Simulation summary

Task: estimate the r²SCAN result for AlB2-type VB2 (space group P6/mmm).
Answer: average volume per atom 7.8 Å³/atom
As measured, VB2 (P6/mmm) has a volume of 7.93 Å³/atom (295 K, diffraction).

Task: estimate the r²SCAN result for orthorhombic Cu2HgGeTe2S2 (space group Pmn21).
Answer: average volume per atom 24.2 Å³/atom

Q: What does PET-OMat-S (machine-learned potential) give for Zr3MoN6 (space group Cmc21)?
A: The average volume per atom is 12.6 Å³/atom.

Q: What does MEAM (force field) give for tetragonal TiV2 intermetallic (space group I4/mmm) (remark: doubtful: it relaxed to a cell whose proportions differ from the given one's by over 8%)?
A: The average volume per atom is 15.2 Å³/atom.